## C14H4Br6N4 (P-1)
rVV10 results
remark: doubtful
hole mass (harmonic mean over directions): 2.110 m_e

## AgBi$_{2}$CuO$_{4}$ (No. 187), lattice parameters set to Y$_{2}$CuAgO$_{4}$ values
r²SCAN results
hole mass (harmonic mean over directions): 1.267 m_e

## TiMo7 (Cmmm), -3% biaxial strain in the (100) plane
EAM (force field) results
volume: 15 Å³ per atom

## C17H10N5O8Se4 (P-1)
rVV10 results
volume: 12 Å³ per atom

## cubic NiO$_{6}$Sr$_{2}$W (No. 225)
HSEsol results
calculated band gap: 3.7 eV
experimental value: NiO6Sr2W (I4/m): band gap = 3.3 eV (powder, UV-vis diffuse reflectance)

## AsCo$_{5}$Ga (No. 123)
rVV10 results
volume: 13 Å³ per atom

## PtAl3 (P63/mmc)
HSE06 results
calculated band gap: 0.0 eV

## AlNi$_{12}$Si$_{3}$ (No. 123)
r²SCAN results
lattice constant a: 3.478 Å
lattice constant c: 13.92 Å
density: 8.040 g/cm³
mean distance to the nearest neighbour: 2.435 Å